When orthorhombic Sc3InN4 (Pmmm, orthorhombic) is calculated with DFT (LDA), the computed minimum direct band gap is 0.600 eV.

We ran mBEEF on GeSi5C2 (Pmm2) (remark: doubtful: the gap is so narrow that the bands may be crossed or inverted) and found that its computed minimum direct band gap is 0.231 eV.

When tetragonal TlInCd2F4Cl2 (I4mm, tetragonal) (under 1 GPa) is calculated with evGW0@PBEsol, the computed minimum direct band gap is 4.477 eV.

When Pb4CdTe5 (Immm) is calculated with hybrid DFT (HSE06), the computed minimum direct band gap is 1.320 eV.

When ZnRh2O4 spinel is calculated with DD-RSH-CAM, the computed minimum direct band gap is 3.879 eV. When it is measured, the band gap is 2.2 eV (spinel, approximate).

We ran hybrid DFT (HSE06) on rhombohedral Ga3BP4 (R3m, rhombohedral) (+2% uniaxial strain parallel to [0001]) and found that its computed minimum direct band gap is 1.645 eV.

When orthorhombic Mg2CdZnO4 (Pmmm, orthorhombic) is calculated with SCAN0, the computed minimum direct band gap is 3.546 eV.

When monoclinic BaSn2Te3 (C2/c, monoclinic) is calculated with TPSS, the computed minimum direct band gap is 1.216 eV.

We ran AM05 on LiLaPtSn (F-43m) and found that its computed minimum direct band gap is 1.153 eV.

When tetragonal CdGa2Se4 (P-42m, tetragonal) (constrained to the ZnGa2Se4 lattice) is calculated with hybrid DFT (HSE06), the computed minimum direct band gap is 2.179 eV. When unstrained CdGa2Se4 (I-4) is measured, the smallest direct gap is 2.41 eV (optical absorption).

We ran hybrid DFT (HSE06) on hexagonal SiSn (P63mc, hexagonal) (under biaxial strain of -0.5% in the (0001) plane) and found that its computed minimum direct band gap is 1.015 eV, its E(ε) − E(0) is 0.667 meV atom⁻¹ and its mean in-plane normal stress in the tension-positive convention is -0.796 GPa.

When α-SnS (Pnma, orthorhombic) (under biaxial strain of -3% in the (001) plane) is calculated with QSGW, the computed minimum direct band gap is 1.654 eV. Experiment gives unstrained SnS (orthorhombic, Pnma) a smallest direct gap of 1.3 eV (bulk).

When Cu2B2Te3S (C2) is calculated with hybrid DFT (HSE06), the computed minimum direct band gap is 1.627 eV and the hole eff. mass (directional harmonic avg.) is 0.236 m_0.

When rhombohedral BeZn4Te5 (R3m, rhombohedral) is calculated with hybrid DFT (HSE06), the computed minimum direct band gap is 2.509 eV.

When rhombohedral Cd6SeTe5 (R3, rhombohedral) is calculated with hybrid DFT (HSE06), the computed minimum direct band gap is 1.454 eV and the hole eff. mass (directional harmonic avg.) is 0.278 m_0.

We ran DFT (r2SCAN) on rhombohedral Ca3Al2Te6 (R3, rhombohedral) (under biaxial strain of -1% in the (0001) plane) (remark: doubtful: it relaxed to a cell whose proportions differ from the given one's by over 8%) and found that its computed minimum direct band gap is 1.424 eV.

When rhombohedral Te2Se (R3m, rhombohedral) (under biaxial strain of -2% in the (0001) plane) is calculated with r²SCAN0, the computed minimum direct band gap is 1.692 eV.

We ran evGW0@r²SCAN on α-CdP2 (-0.5% uniaxial strain parallel to [010]) and found that its computed minimum direct band gap is 2.551 eV. Experimentally, unstrained CdP2 (P43212) has a band gap of 2.02 eV (single crystal, 293 K).

When AlSiCN (P3m1) (-0.8% uniaxial strain along [11-20]) is calculated with DD-r²SCANH, the computed minimum direct band gap is 5.928 eV.

We ran DFT (LDA) on I (P2/c) (-1% biaxial strain in the (001) plane) and found that its computed minimum direct band gap is 0.755 eV. Experimentally, unstrained I (Cmce) has a band gap of 1.3 eV.

When orthorhombic Ga3AlP3N (Pmm2, orthorhombic) is calculated with hybrid DFT (HSE06), the computed minimum direct band gap is 0.773 eV.

We ran DSH on rhombohedral BaGeF6 (R-3m, rhombohedral) and found that its computed minimum direct band gap is 12.35 eV.

We ran HISS on trigonal B6P2AsSb3 (P3m1, trigonal) and found that its computed minimum direct band gap is 1.589 eV and its hole eff. mass (directional harmonic avg.) is 0.289 m_0.

We ran hybrid DFT (HSE06) on rhombohedral Ba2SbBr (R-3m, rhombohedral) and found that its computed minimum direct band gap is 1.650 eV.